{"compound": "Zn4Ag4Ge", "space_group": "#139", "method": "DFT-r2SCAN", "lowest optical phonon at the zone centre (negative if imaginary) [cm⁻¹]": 51.89}
{"compound": "cadmium gallium oxide", "space_group": "#111", "method": "mBEEF", "electron effective mass [electron masses]": 0.28}
{"compound": "Cd2Pb2AsP2Sb", "space_group": "C2", "method": "SG4", "formation energy [eV per atom]": 0.18}
{"compound": "Pb4CdTe5", "space_group": "#166", "method": "DFT-r2SCAN", "hole mass (harmonic mean over directions) [m_e]": 0.211}
{"compound": "Na6OTe2", "space_group": "Fm-3m", "method": "DFT-PBEsol", "bulk modulus [GPa]": 20}
{"compound": "HfTiMnAu", "space_group": "P4mm", "method": "DFT-r2SCAN", "formation energy [eV per atom]": -0.29}
{"compound": "Cd2HgSeTe2", "space_group": "#8", "system": "+3.38% shear strain between [001] and [010]", "method": "DFT-r2SCAN", "remark": "without LO-TO splitting", "highest zone-center phonon [cm⁻¹]": 173}
{"compound": "SrNiCuZn", "space_group": "R3m", "method": "MACE-MPA-0 (machine-learned potential)", "remark": "without LO-TO splitting", "highest zone-center phonon [cm⁻¹]": 214}
{"compound": "Mn3Co4Ge", "space_group": "#139", "system": "+1.6% biaxial strain in the (100) plane", "method": "DFT-HSE06", "magnetic moment [μB per atom]": 2.26}
{"compound": "Hf3Ti2In", "space_group": "#65", "system": "at 1.5 GPa", "method": "PET-MAD-S 1.6 (machine-learned potential)", "volume [Å³ per atom]": 20.0}
{"compound": "B2NP", "space_group": "Pmn21", "system": "at 9 GPa", "method": "GFN1-xTB (tight binding)", "volume [Å³ per atom]": 8.5}
{"compound": "beta-erbium dihydride", "system": "-1% biaxial strain in the (110) plane", "method": "DFT-r2SCAN", "magnetic moment [μB per atom]": 0.93}
{"compound": "TaPtGa", "space_group": "#194", "method": "DFT-r2SCAN", "formation energy [eV per atom]": -0.56}
{"compound": "ZnHfO3", "space_group": "#38", "method": "DFT-HSE06", "formation energy [eV per atom]": -2.44}
{"compound": "Cs3RbAg2Bi2", "space_group": "Pm", "method": "DFT-PBEsol", "remark": "without LO-TO splitting", "highest zone-center phonon [cm⁻¹]": 168}
{"compound": "Ni5In", "space_group": "C2/m", "method": "mBEEF", "magnetic moment [μB per atom]": 0.47}
{"compound": "AsSeCl", "space_group": "#11", "method": "DFT (LDA)", "hole mass (harmonic mean over directions) [m_e]": 0.992, "shear modulus (Hill average) [GPa]": 16.16, "Young's modulus (Hill average) [GPa]": 41.15, "Poisson's ratio (Hill average)": 0.273}
{"compound": "Hf2ZrRh", "space_group": "P4/mmm", "method": "DFT-r2SCAN", "lattice constant a [Å]": 3.271, "lattice constant c [Å]": 7.352, "density [g/cm³]": 11.63, "mean distance to the nearest neighbour [Å]": 2.886}
{"compound": "BaHfSiO5", "space_group": "#15", "method": "DFT-r2SCAN", "electron effective mass [electron masses]": 0.83}
{"compound": "rock-salt cadmium monosulfide", "system": "+1% biaxial strain in the (110) plane", "method": "DFT-HSE06", "lowest optical phonon at the zone centre (negative if imaginary) [cm⁻¹]": 103.8}
{"compound": "CdZn2SSe2", "space_group": "#119", "method": "DFT-HSE06", "computed band gap [eV]": 2.12}
{"compound": "Mg6LaSc", "space_group": "#123", "method": "DFT-PBEsol", "elastic constant C33 [GPa]": 56.70, "elastic constant C44 [GPa]": 41.66, "Poisson's ratio (Hill average)": 0.233, "longitudinal speed of sound in a polycrystal [km/s]": 5.183, "transverse speed of sound in a polycrystal [km/s]": 3.057, "elastic Debye temperature [K]": 349.9}
{"compound": "1T-hafnium(IV) sulfide", "space_group": "#164", "system": "at 8 GPa", "method": "r²SCAN+D3(BJ)", "remark": "without LO-TO splitting", "highest zone-center phonon [cm⁻¹]": 376, "measured": "HfS2 (1T, P-3m1) at ambient pressure: highest zone-centre phonon 337.4 cm⁻¹ (single crystal, 300 K, Raman scattering)"}
{"compound": "La2STeH2", "space_group": "#164", "method": "DFT-HSE06", "computed band gap [eV]": 2.50}
{"compound": "In2Al3As5", "space_group": "R3m", "method": "PET-OMat-S (machine-learned potential)", "remark": "without LO-TO splitting", "highest zone-center phonon [cm⁻¹]": 361}
{"compound": "V2Ru", "space_group": "#123", "method": "DFT-HSE06", "computed band gap [eV]": 0.00}
{"compound": "Rb3TeH", "space_group": "#221", "method": "WC", "volume [Å³ per atom]": 33.5}
{"compound": "ScZrRuPt", "space_group": "#216", "system": "+1% biaxial strain in the (001) plane", "method": "PET-OMat-S (machine-learned potential)", "lowest optical phonon at the zone centre (negative if imaginary) [cm⁻¹]": 98.69}
{"compound": "Cu2InGaTe4", "space_group": "#121", "system": "+1.5% biaxial strain in the (001) plane", "method": "PET-MAD-S 1.6 (machine-learned potential)", "volume [Å³ per atom]": 29.1}
{"compound": "RuCoGa2", "space_group": "P4/mmm", "system": "on the lattice of RuPtGa2", "method": "WC", "magnetic moment [μB per atom]": 0.07}
{"compound": "Au3BiSe4", "space_group": "#12", "method": "DFT-PBEsol", "density of states within about 0.2 eV of the Fermi level [states/eV per atom]": 0.286}
{"compound": "BaGeAs2O8", "space_group": "#12", "method": "MACE-MPA-0 (machine-learned potential)", "volume [Å³ per atom]": 14.9}